* CsScWO3F4 in P1: DFT-HSE06 calculated Eg^dir 4.64 eV
* CsBaI₃ in #62: DFT-HSE06 calculated Eg^dir 5.11 eV
* CsSi₃P₃ in #12: DFT-HSE06 calculated Eg^dir 0.94 eV
* NaCuHgHfO₄ in #13: DFT-HSE06 calculated Eg^dir 3.22 eV, crystal density 7.31 g/cm³, energy relative to the most stable decomposition products 36 meV atom⁻¹
* KCu2SiS4 in Pbcm: DFT-HSE06 calculated Eg^dir 1.16 eV
* Li₂AgI₃ in #36: DFT-HSE06 calculated Eg^dir 4.18 eV, crystal density 4.11 g/cm³
* Th₂ZrN₄ in #55: DFT-HSE06 calculated Eg^dir 1.58 eV, calculated band-gap energy (incl. SOC) 1.03 eV
* CdZnAsCl in #33: DFT-HSE06 calculated Eg^dir 1.99 eV
* Sc2V4O9 in P-3c1: DFT-HSE06 calculated Eg^dir 2.56 eV, crystal density 4.57 g/cm³, energy relative to the most stable decomposition products 41 meV atom⁻¹
* NaCa₅GeAsO₂ in #51: DFT-HSE06 calculated Eg^dir 0.69 eV, calculated band-gap energy (incl. SOC) 0.64 eV
* HgIn₂GeN₄ in #121: DFT-HSE06 calculated Eg^dir 0.65 eV, calculated band-gap energy (incl. SOC) 0.60 eV
* Ba₃YBi₃ in #64: DFT-HSE06 calculated Eg^dir 1.27 eV, calculated band-gap energy (incl. SOC) 0.89 eV
* CaHgO₂ in #166: DFT-HSE06 calculated Eg^dir 4.21 eV
* CaTa4O11 in P6322: DFT-HSE06 calculated Eg^dir 5.22 eV [observed: band gap 4.4 eV (powder)]
* CaTi₃O₇ in #62: DFT-HSE06 calculated Eg^dir 4.64 eV
* CaHfGeO₅ in #15: DFT-HSE06 calculated Eg^dir 5.62 eV
* Os4PoTe7 in R3: DFT-HSE06 calculated Eg^dir 0.47 eV, calculated band-gap energy (incl. SOC) 0.22 eV
* Mg₃HgO₂F₄ in #12: DFT-HSE06 calculated Eg^dir 5.79 eV, crystal density 4.32 g/cm³, energy relative to the most stable decomposition products -2 meV atom⁻¹
* dithallium sulfide (Tl₂S) in #194: DFT-HSE06 calculated Eg^dir 0.81 eV [observed: Tl2S (R-3): band gap 1.0 eV (approximate)]
* Be₄CrN₄ in #186: DFT-HSE06 calculated Eg^dir 1.61 eV
* TaBr₃Cl in #12: DFT-HSE06 calculated Eg^dir 2.07 eV, calculated band-gap energy (incl. SOC) 2.04 eV, crystal density 4.38 g/cm³, energy relative to the most stable decomposition products 28 meV atom⁻¹
* Mg₂RuH₆ in #225: DFT-HSE06 calculated Eg^dir 4.54 eV, calculated band-gap energy (incl. SOC) 4.47 eV
* boron monoselenide (BSe) in #166: r²SCAN+D4 calculated Eg^dir 3.28 eV
* Ca₄Cd₂As₂Se₃ in #164: DFT-HSE06 calculated Eg^dir 2.09 eV